Simulation summary

monoclinic Ga$_4$Al$_3$N$_5$As$_2$ (space group Cm, #8)
functional: GGA-PBEsol
formation enthalpy: -0.5 eV/atom

tetragonal ordered BaSe$_{0.8}$Te$_{0.2}$ (space group I4/m, #87)
functional: r2SCAN meta-GGA
formation enthalpy: -2.3 eV/atom

rhombohedral Ag$_3$AuSe$_2$ (space group R$\bar{3}$m, #166)
functional: LAK
formation enthalpy: -0.2 eV/atom
experiment: Ag3AuSe2 (I4132): formation enthalpy -77.17 kJ/mol, or -0.1333 eV/atom (powder, 298.15 K, EMF of solid-state galvanic cells)

cubic molybdenum diarsenide (space group Fd$\bar{3}$m, #227)
functional: r2SCAN meta-GGA
formation enthalpy: 0.6 eV/atom

trigonal HfMoS$_3$Te (space group P3m1, #156)
functional: BEEF-vdW
formation enthalpy: -0.8 eV/atom

Mg5ZnO6 (space group P-6m2)
functional: SevenNet-0 (machine-learned potential)
formation enthalpy: -2.5 eV/atom

KCa2Cd2As3 (space group R-3m)
functional: DFT-LDA
formation enthalpy: -0.7 eV/atom

monoclinic K1 Rb1 S4 Sb2 (space group C2)
functional: DFT-LDA
remark: doubtful: it includes the strain energy of another functional's geometry
formation enthalpy: -0.8 eV/atom

rhombohedral ScZrPSe (space group R3m, #160)
functional: SCAN+rVV10
formation enthalpy: -1.6 eV/atom

ScZrRuRh (space group P4mm)
functional: rev-vdW-DF2
remark: doubtful: it includes the strain energy of another functional's geometry
formation enthalpy: -0.8 eV/atom

orthorhombic magnesium peroxide (space group Cmcm, #63)
functional: MACE-MPA-0+D3(BJ) (machine-learned potential)
formation enthalpy: -1.7 eV/atom
experiment: MgO2 (Pa-3): formation enthalpy -622 kJ/mol, or -2.15 eV/atom (298 K)

tetragonal Rb$_2$NaAsBr$_2$Cl$_4$ (space group I4/mmm, #139)
functional: GGA-PBEsol
formation enthalpy: -1.4 eV/atom

orthorhombic PbHg$_4$Se$_5$ (space group Imm2, #44)
functional: r2SCAN meta-GGA
formation enthalpy: -0.3 eV/atom

ScMnFe3Co (space group R3m)
functional: r2SCAN meta-GGA
formation enthalpy: -0.2 eV/atom

tetragonal dimanganese phosphide (space group I4/mcm, #140)
functional: rSCAN
remark: doubtful: it includes the strain energy of another functional's geometry
formation enthalpy: 0.0 eV/atom

orthorhombic rubidium pentafluoroantimonate (space group Cmcm, #63)
functional: r2SCAN meta-GGA
formation enthalpy: -2.8 eV/atom